Computed values

Task: estimate the r2SCAN result for rhombohedral Lu<sub>3</sub>Fe<sub>2</sub>Co<sub>6</sub>Ni (R-3m).
Answer: net magnetic moment μ 1.1 μB/atom

Q: What does WC give for PbVO3 (P21/m) (spins ferromagnetic)?
A: The net magnetic moment μ is 0.2 μB/atom.

Task: estimate the LAK result for cubic Ca<sub>6</sub>VSO<sub>7</sub> (F-43m).
Answer: net magnetic moment μ 0.1 μB/atom

Q: What does BEEF-vdW give for orthorhombic Nd<sub>2</sub>Rh<sub>2</sub>Al (Immm) (5 GPa)?
A: The net magnetic moment μ is 1.4 μB/atom.

When unstrained RhFe (CsCl-type, Pm-3m) is measured, the saturation moment per atom is 1.85 μB (polycrystal, 52.0 at.% Rh; high-temperature ferromagnetic phase, extrapolated to 0 K, magnetization).
Q: What does r²SCAN+SOC give for B2 RhFe (Pm-3m) (lattice parameters set to RhGa values)?
A: The net magnetic moment μ is 2.2 μB/atom.

Task: estimate the HSE06+D3(BJ) result for MnC2N2S2 (C2/m) (parallel spins).
Answer: net magnetic moment μ 0.7 μB/atom

Q: What does PBEsol give for Co2PdFe4 (I4mm)?
A: The net magnetic moment μ is 2.0 μB/atom.

Q: What does BEEF-vdW give for monoclinic CoCu<sub>7</sub> (P2/m)?
A: The net magnetic moment μ is 0.2 μB/atom.

Task: estimate the r2SCAN result for trigonal Ba<sub>2</sub>CoZnO<sub>2</sub>S<sub>2</sub> (P3m1) ((0001) plane strained biaxially by +1.2%).
Answer: net magnetic moment μ 0.4 μB/atom

Q: What does HISS give for trigonal WMoCo<sub>8</sub>Al<sub>2</sub> (P3m1)?
A: The net magnetic moment μ is 1.2 μB/atom.

Task: estimate the HSEsol result for orthorhombic BaCr<sub>2</sub>O<sub>5</sub> (Pmmn).
Answer: net magnetic moment μ 0.0 μB/atom

Q: What does MS1 give for orthorhombic IrNO<sub>2</sub>F<sub>6</sub> (Cmmm)?
A: The net magnetic moment μ is 0.2 μB/atom.

Q: What does r2SCAN give for trigonal Ti<sub>3</sub>MoCo<sub>2</sub> (P-3m1) (lattice parameters set to Ti<sub>3</sub>MoRh<sub>2</sub> values) (remark: doubtful)?
A: The net magnetic moment μ is 0.1 μB/atom.

Q: What does WC give for MnPd2 (Fmmm)?
A: The net magnetic moment μ is 0.0 μB/atom.

Q: What does HSE06 give for rhombohedral Fe<sub>7</sub>Re<sub>6</sub> (R-3m)?
A: The net magnetic moment μ is 1.7 μB/atom.

Task: estimate the PBEsol result for orthorhombic Co<sub>3</sub>Pt<sub>5</sub> (Pmm2).
Answer: net magnetic moment μ 0.9 μB/atom

Q: What does HSE06+D3 give for monoclinic C<sub>4</sub>H<sub>12</sub>CuN<sub>2</sub>O<sub>4</sub> (P2<sub>1</sub>/c) (2 GPa)?
A: The net magnetic moment μ is 0.0 μB/atom.

Task: estimate the PBEsol+SOC result for Cr3FeAl4 (P4/mmm) (remark: not the ground state).
Answer: net magnetic moment μ 1.1 μB/atom

Task: estimate the v2-sregTM result for MnTe2 (Pnnm).
Answer: net magnetic moment μ 0.0 μB/atom

Q: What does HSE06 give for tetragonal PrSeCl (P4/nmm) (lattice parameters set to PrTeCl values)?
A: The net magnetic moment μ is 0.7 μB/atom.

Q: What does LDA give for tetragonal PtNi<sub>4</sub> (I4/m)?
A: The net magnetic moment μ is 0.6 μB/atom.

Q: What does r2SCAN give for rhombohedral Cr<sub>2</sub>GaN (R3m)?
A: The net magnetic moment μ is 1.2 μB/atom.

Q: What does HSE06 give for Pt3Co3Ni4 (P3m1) (on the lattice of Fe3Co3Ni4)?
A: The net magnetic moment μ is 1.0 μB/atom.

Q: What does M06-SX give for tetragonal CrCo<sub>2</sub>PtN (P4/mmm)?
A: The net magnetic moment μ is 1.3 μB/atom.

Q: What does r²SCAN+SOC give for β-manganese(II) pyrovanadate?
A: The net magnetic moment μ is 0.9 μB/atom.

Q: What does LDA give for CoPt7 (Fm-3m) (remark: doubtful)?
A: The net magnetic moment μ is 0.4 μB/atom.

When unstrained EuPtGe3 (BaNiSn3-type tetragonal, I4mm) is measured, the saturation moment per atom is 1.3 μB (single crystal, in a saturating field, 1.85 K, magnetisation).
Q: What does PBEsol give for tetragonal EuPtGe<sub>3</sub> (I4mm) (applied [100]–[001] shear of +0.75%)?
A: The net magnetic moment μ is 1.4 μB/atom.

Q: What does LDA give for hexagonal Mn<sub>4</sub>GaC<sub>2</sub>As (P-6m2) (1.5 GPa)?
A: The net magnetic moment μ is 0.8 μB/atom.

Q: What does optB88-vdW give for orthorhombic YInRu<sub>2</sub>O<sub>7</sub> (Imma) (remark: not the ground state)?
A: The net magnetic moment μ is 0.3 μB/atom.

Task: estimate the mTASK result for CrTaF6 (I4/mmm).
Answer: net magnetic moment μ 0.6 μB/atom

Q: What does v2-sregTM give for orthorhombic MnCo<sub>2</sub>Pd<sub>4</sub>Pt (Fmm2)?
A: The net magnetic moment μ is 1.2 μB/atom.

Task: estimate the HSE03 result for tetragonal TmMn<sub>2</sub>Ge<sub>2</sub> (I4/mmm).
Answer: net magnetic moment μ 1.9 μB/atom